DFT results

crystal	symmetry	case	method	remark	result	expt.
LiNbO3-type MgTiO3	R3c	-	PBEsol	-	mh* (harmonic average over directions) 1.872 m₀; G_Hill 84.05 GPa; VRH-averaged elastic modulus E 216.6 GPa; C11 318.5 GPa; C12 128.3 GPa; C13 97.76 GPa	-
L21 HfAu2In	-	-	vdW-DF2	doubtful	average Fermi velocity 7.032 10⁵ m/s	-
CaSrSb2As2	Pm	-	MACE-MPA-0 (machine-learned potential)	-	heat of formation -0.7 eV per atom	-
Ti3S2O4	C2/m	-	r²SCAN+D3(BJ)	doubtful: the cell and its end members may not have kept one structure	mixing energy relative to TiS2 and TiO2 in the P-3m1 structure 15.83 meV per atom	-
NiCu3	Cmmm	-	LDA	doubtful: it includes the strain energy of another functional's geometry	heat of formation 0.0 eV per atom	-
In5GaP4Sb2	C222	-0.5% strain applied along the [010] axis	HSE06	-	calculated VBM–CBM gap 0.7 eV	-
AgCd2InS4	I-42m	-	LDA	-	volume 24 Å³ per atom	-
Rh3Pd2PtO6	C2/m	-	r2SCAN	-	mean separation ⟨d⟩ between palladium and its 2 closest neighbors 2.001 Å; mean separation ⟨d⟩ between platinum and its 2 closest neighbors 1.987 Å	-
Ti2NiSi2	P4/mbm	-	LDA	-	heat of formation -0.8 eV per atom	-
AlB2PAs2	Imm2	at 5 GPa	r²SCAN50	-	calculated lowest direct bandgap 4.277 eV	-
Cd2HgSe2Te	P3m1	-	Stillinger-Weber (force field)	-	min. optical phonon freq. at Γ (imag. as negative) 42.47 1/cm	-
Ti2Cr	Cmcm	biaxially strained by -0.5% in the (001) plane	r2SCAN	-	a-axis lattice constant 3.053 Å; length of lattice vector b 12.76 Å; c lattice constant 4.616 Å; ρ_calc 5.457 g/cm3; avg. NN distance rNN 2.443 Å; smallest first-neighbour distance of chromium 2.438 Å	-
3R-MoS2	R3m	+2% strain applied along the [1-100] axis	rSCAN	-	calculated lowest direct bandgap 1.799 eV	-
Cs2O	Fm-3m	in the Rb2O lattice	TASK	-	calculated lowest direct bandgap 3.370 eV	unstrained Cs2O (R-3m): smallest direct gap 2.2 eV (powder, 4.2 K, optical absorption)
CsYTl2I6	R3	-	TASK	-	calculated VBM–CBM gap 4.4 eV	-
HfZrPdZn	P4mm	-	PET-OMat-S (machine-learned potential)	-	C44 46.04 GPa; Poisson's ratio (Voigt–Reuss–Hill average) 0.366; polycrystalline longitudinal elastic wave velocity vl 4.008 km s⁻¹; S-wave velocity of the polycrystalline material 1.844 km s⁻¹; Debye temperature ΘD from the average sound velocity 233.9 K	-